First-principles data

Crystal	Symmetry	Case	Functional	Calculated band gap [eV]	experiment
germanium ditelluride	P21/c, #14	-	DFT-LDA	0.00	GeTe2 (cubic): optical gap = 0.7 eV (film, annealed at 200 °C, crystallised, some Te-Te bonds, Tauc plot)
CsKBe2Br6	Cm	+1.5% biaxial strain in the (100) plane, other dimensions held	HSE06 hybrid DFT	5.55	-
pyrochlore Lu2V2O7	Fd-3m	at 12 GPa	DFT (PBEsol)	0.00	-
Rb3AuI2	Immm	-	HSE03	3.68	-
Y2IrSi	Amm2, #38	+2% uniaxial strain along [001]	HISS	0.00	-
YScV2O8	I-4m2, #119	-	CAM-B3LYP	7.36	-
zirconium molybdate	C2/m, #12	+1.12% shear strain between [100] and [010]	DD-r2SCANH	5.36	-
Zr3SnH	Pm-3m, #221	on the lattice of Ti3SnH	HSE06 hybrid DFT	0.00	-
CuNiIn3	P3m1, #156	on the lattice of PdNiIn3	HSE06 hybrid DFT	0.00	-
Sn3TeSe8	R-3m, #166	+1.5% shear strain between [11-20] and [0001]	rVV10	0.00	-
MgZnPb2Br8	C2/m, #12	-1.5% uniaxial strain along [010]	HLE17	3.48	-
CuPt-ordered InAlP2	R3m, #160	at 1 GPa	DFT-LDA	1.23	In0.5Al0.5P (zincblende random alloy, F-43m): smallest direct gap = 2.6 eV (film, low-temperature optical absorption)
CsLaIn2Br6	R3, #146	-	GW (G0W0@r2SCAN)	5.33	-
La6Te4SO	C2/m	-	r2SCAN+rVV10	0.00	-
Ti2CCl2 MXene	-	-	HISS	0.00	-
ScRh5	Cmmm, #65	-	HSEsol	0.00	-
Pd2Pt3Ag4	Fmm2, #42	-	HISS	0.00	-
CsRbCaCl4	I4mm, #107	+2.4% biaxial strain in the (001) plane, other dimensions held	DFT-LDA	4.83	-
SrHe2TiF6	Fm-3m, #225	on the lattice of CaHe2TiF6	HSE06 hybrid DFT	7.57	-
M'-lutetium tantalate	-	-	B3PW91	5.95	-
BaGa2	Fd-3m, #227	-	LAK	0.00	-
cadmium orthogermanate	C2/m, #12	on the lattice of Cd2SnO4	DFT (PBEsol)	0.28	unstrained Cd2GeO4 (amorphous): optical gap = 3.4 eV
LiCuSc2Se4	I-42m, #121	-	DFT (PBEsol)	1.55	-
P8Se3S	Cm, #8	-	M08-HX	2.34	-